ordered CdSb0.75As0.25 (P2_1, no. 4); r2SCAN+rVV10; formation energy ΔE_cp relative to the most competing phases 7 meV per atom
Y6SbS6 (R-3, no. 148); r²SCAN; width of the transparency window above the lowest plasmon 0.00 eV; bandwidth of hyperbolic dispersion 0.00 eV; chroma C* 23; CIELAB L* 40; a* (CIE 1976 L*a*b*) -6; CIELAB b* -23
CaSc3O4 (R-3m), (0001) surface; r²SCAN; specific surface energy 0.92 J/m^2
Cu2O (C2/m, no. 12); a learned potential, Reuss's bound at 300 K, on a structure that the potential relaxed and DFT didn't; K_R (300 K, MLIP) 89.8 GPa [lab value: Cu2O (cubic cuprite-type, Pn-3m): bulk modulus = 114.4 GPa]
Hf3Zr4TiO16 (I-4m2); r²SCAN; net spin moment 0.00 μB/atom
MoO3 (R-3c), gap: G0W0, wavelength: 248, period: 100, width: 30, height: 150; r2SCAN with the gap of G0W0@r2SCAN, with independent particles; thin-film refractive index (n) at λ = 248 nm 1.53; k_film(248 nm) 2.27
Li2Mg3Be12SiN12 (P-31m); MPB, on r2SCAN with the gap of HSE06; short-wavelength limit of anomalous group-velocity dispersion in a waveguide 505 nm
Li2La3Ga2Ge3O5 (R-3m, no. 166); Meep, on r2SCAN; wire-grid polarisation extinction ratio for 365 nm light 25.1 dB; 365 nm transmittance as a wire-grid polarizer 66 %